{"formula": "Hf2Ti2MoIr3", "sg": "I-4m2, No. 119", "case": "(001) plane strained biaxially by +1%", "xc": "PET-MAD-S 1.6 (machine-learned potential)", "mean atomic volume [A^3/atom]": 16.5}
{"formula": "TiAlRu", "sg": "Pmma, No. 51", "xc": "SCAN+rVV10", "mean atomic volume [A^3/atom]": 14.8}
{"formula": "Y3RuPb3Ge2", "sg": "P-62m, No. 189", "xc": "optB88-vdW", "mean atomic volume [A^3/atom]": 24.7}
{"formula": "CrAl2S4", "sg": "P-1, No. 2", "xc": "PBEsol", "mean atomic volume [A^3/atom]": 16.9}
{"formula": "NpGa3", "sg": "Pm-3m", "xc": "optPBE-vdW", "mean atomic volume [A^3/atom]": 19.5}
{"formula": "IrNiPd4", "sg": "Amm2", "xc": "r2SCAN", "mean atomic volume [A^3/atom]": 14.4}
{"formula": "Ca4SnTe5", "sg": "I4/mmm, No. 139", "case": "at p = 3 GPa", "xc": "PET-MAD-S 1.6 (machine-learned potential)", "mean atomic volume [A^3/atom]": 30.5}
{"formula": "Nb3W4Mo", "sg": "I4/mmm, No. 139", "case": "at p = 2.5 GPa", "xc": "PBEsol", "mean atomic volume [A^3/atom]": 16.0}
{"formula": "TiHfZrTaSe8", "sg": "Cm, No. 8", "case": "at p = 1 GPa", "xc": "r²SCAN+D3(BJ)", "mean atomic volume [A^3/atom]": 22.9}
{"formula": "NaIn3As2Se2", "sg": "P-4m2, No. 115", "xc": "PBEsol", "mean atomic volume [A^3/atom]": 29.4}
{"formula": "Al8As3Sb5", "sg": "R3m", "case": "R3m order with 25% unlike pairs", "xc": "HSE06", "mean atomic volume [A^3/atom]": 26.8}
{"formula": "C3H9ClSn", "sg": "P2_1/m, No. 11", "case": "at p = 4 GPa", "xc": "rVV10", "mean atomic volume [A^3/atom]": 9.1}
{"formula": "Ti5Co4Al", "sg": "P4/mmm", "xc": "EAM (force field)", "remark": "doubtful: it relaxed to a cell whose proportions differ from the given one's by over 8%", "mean atomic volume [A^3/atom]": 14.8}
{"formula": "Li2HfF6", "sg": "P-31m, No. 162", "case": "at p = 3 GPa", "xc": "PBEsol", "mean atomic volume [A^3/atom]": 10.5, "experiment": "Li2HfF6 (P-31m) at ambient pressure: volume 11.06 Å³/atom (293 K, diffraction)"}
{"formula": "ordered Hf0.2Ti0.8W", "sg": "P4/mmm, No. 123", "xc": "HSE06", "mean atomic volume [A^3/atom]": 16.4}
{"formula": "Sr2CaBr6", "sg": "C2/m, No. 12", "xc": "r²SCAN+D3(BJ)", "mean atomic volume [A^3/atom]": 33.9}
{"formula": "AgCuIn2S4", "sg": "I-42m, No. 121", "xc": "HSE06", "mean atomic volume [A^3/atom]": 22.9}
{"formula": "Hg3S2Se", "sg": "P63mc", "case": "+1% biaxial strain in the (0001) plane", "xc": "PET-OMat-S+D3(BJ) (machine-learned potential)", "mean atomic volume [A^3/atom]": 27.4}
{"formula": "Sc2FeRu3C2P2", "sg": "Cm, No. 8", "case": "(100) plane strained biaxially by +1.6%", "xc": "r2SCAN", "mean atomic volume [A^3/atom]": 13.5}
{"formula": "C6Cl2N2S4", "sg": "P2_1/c, No. 14", "xc": "r²SCAN+D4", "mean atomic volume [A^3/atom]": 16.8, "experiment": "volume 16.90 Å³/atom (293 K, diffraction)"}
{"formula": "TaMoAsP", "sg": "Imm2, No. 44", "xc": "optPBE-vdW", "mean atomic volume [A^3/atom]": 16.3}
{"formula": "TlGaSeTe", "sg": "P-6m2", "case": "-3% biaxial strain in the (0001) plane", "xc": "r²SCAN+D3(BJ)", "mean atomic volume [A^3/atom]": 29.3}
{"formula": "ordered SrHf0.5Ti0.5Se3", "sg": "P4mm, No. 99", "case": "at p = 1 GPa", "xc": "PBEsol", "mean atomic volume [A^3/atom]": 25.7}
{"formula": "SrSbS4", "sg": "P-1, No. 2", "case": "(001) plane strained biaxially by -1.5%", "xc": "PBEsol", "mean atomic volume [A^3/atom]": 24.2}